Computed values

[DFT-PBEsol] orthorhombic Sn₂Rh₃CoSc₂ (space group Fmmm, no. 69): volume = 16 Å³ per atom
[MACE-MPA-0 (machine-learned potential)] Ag3Sn (space group Imm2): volume = 20 Å³ per atom [experimental value: Ag3Sn (Pmmn): volume = 18.49 Å³/atom (diffraction)]
[DFT-r2SCAN] Ag9Cu (space group P4/m): volume = 17 Å³ per atom
[vdW-DF3-opt2] monoclinic AlNbO₄ (aluminum niobate) (space group C2/c, no. 15): volume = 10 Å³ per atom
[DFT-r2SCAN] monoclinic SnCdAsSb (space group Cc, no. 9): volume = 32 Å³ per atom
[PET-MAD-S 1.6 (machine-learned potential)] BaMo3Se3 (space group P63/m): volume = 23 Å³ per atom
[DFT-PBEsol] tetragonal In₆Rh₄La (space group I4̄2m, no. 121): volume = 21 Å³ per atom
[DFT-r2SCAN] cubic cesium cadmium chloride: volume = 29 Å³ per atom [experimental value: volume = 28.12 Å³/atom (diffraction)]
[optB88-vdW] Sr2ScAgTe4 (space group P2/m): volume = 32 Å³ per atom
[DFT-HSE06] BaScCuSe3 (space group P21/m): volume = 25 Å³ per atom
[rVV10] AtBr2Cl (space group Cmc21): volume = 34 Å³ per atom
[DFT-PBEsol] monoclinic Ca₅SrO₆ (space group C2/m, no. 12): volume = 14 Å³ per atom